First-principles data

We ran DFT-PBEsol on trigonal CdZnS2 (P3m1) (+3% biaxial strain in the (10-10) plane, other dimensions held) and found that its calculated energy gap is 1.00 eV. Experimentally, Zr2N2S (P63/mmc) has an optical gap of 2.9 eV (film, nanostructure, 99 nm, ellipsometry). We ran DFT-PBE on Zr2N2S (P63/mmc) and found that its calculated energy gap is 0.61 eV. When trigonal Cd5ZnS3Se3 (P3m1) (-1% biaxial strain in the (0001) plane) is calculated with PBE+D4, the calculated energy gap is 0.59 eV. We ran DFT-PBE on monoclinic Hg4S3Te (Cm) (at 4 GPa) and found that its calculated energy gap is 0.00 eV. We ran HSE06@PBE on tetragonal LaSiGeTaO8 (I-4m2) (-0.75% biaxial strain in the (100) plane) and found that its calculated energy gap is 5.03 eV. Measurements on unstrained NbO2 (I41/a) find a band gap of 0.88 eV. We ran DFT-HSE06 on tetragonal niobium dioxide (NbO2) (P4_2/mnm) (on the lattice of VO2) and found that its calculated energy gap is 0.00 eV. When CdZnP4 (F222) is calculated with DFT-HSE06, the calculated energy gap is 1.56 eV. When a sheet of W2MoS3Se3 (+3% biaxial strain in its plane) is calculated with GFN1-xTB (tight binding), the calculated energy gap is 1.31 eV. We ran DFT-PBEsol on a sheet of MoReS4 (+0.5% uniaxial strain along a shortest lattice vector) and found that its calculated energy gap is 0.00 eV. When orthorhombic Nb3Al5 (Pmmm) is calculated with rSCAN, the calculated energy gap is 0.00 eV. When Sr6Ru2ZnO12 (C2/m) is calculated with DFT-PBE, the calculated energy gap is 0.00 eV. When H2PbMoO6 (R-3) (on the lattice of H2SnMoO6) is calculated with HSE06@PBE, the calculated energy gap is 2.40 eV.